Simulation summary

rhombohedral Hg1 Mg4 S1 Te4 in No. 160 was studied in DFT-HSE06, where its volume equals 32 Å3/atom.
Measurements on unstrained Ca3GeO (Pm-3m) find a volume of 21.14 Å³/atom (diffraction). cubic inverse perovskite Ca₃GeO (+1.5% uniaxial strain along [001]) was studied in DFT-HSE06, where its volume equals 21 Å3/atom.
In experiments on unstrained TaPd3 (I4/mmm), the volume is 15.01 Å³/atom (diffraction). TiAl3-type TaPd₃ (+2.4% uniaxial strain along [100]) was studied in DFT-HSE06, where its volume equals 15 Å3/atom.
Within DFT-HSE06, Cu2HgSnS2Te2 in Fmm2 is found to have a volume of 26 Å3/atom.
Within vdW-DF3-opt2, rhombohedral Hf1 Li2 O6 W1 in No. 148 is found to have a volume of 11 Å3/atom.
Ga2MoWO8F2 in P-4m2 was studied in DFT-HSE06, where its volume equals 13 Å3/atom.
Within DFT-r2SCAN, orthorhombic Al3 As1 Ga2 P4 in No. 44 (-1.2% biaxial strain in the (010) plane) is found to have a volume of 21 Å3/atom.
Within DFT-r2SCAN, Sr2Ca2P2S in I4/mmm is found to have a volume of 29 Å3/atom.
TaNbMo2C3 in R3m was studied in PET-MAD-S 1.6 (machine-learned potential), where its volume equals 12 Å3/atom.
Within DFT-HSE06, rhombohedral Sr4 Te3 in No. 166 (at 1 GPa) is found to have a volume of 40 Å3/atom.
Within SevenNet-l3i5 (machine-learned potential), tetragonal Ag2 Ge1 La1 Si1 in No. 107 is found to have a volume of 21 Å3/atom.
Within DFT-HSE06, tetragonal C6 Nb1 Ta3 V2 in No. 99 is found to have a volume of 10 Å3/atom.
Within PET-MAD-S 1.6 (machine-learned potential), Ti5Au in Cmmm is found to have a volume of 17 Å3/atom.
CdZn2S2Se in C222 was studied in Stillinger-Weber (force field) (remark: doubtful: it relaxed to a cell whose proportions differ from the given one's by over 8%), where its volume equals 21 Å3/atom.
Within WC, tetragonal La1 Si2 Zn2 in No. 123 is found to have a volume of 18 Å3/atom.
Within r²SCAN+SOC, orthorhombic BaNi₂P₄ is found to have a volume of 18 Å3/atom.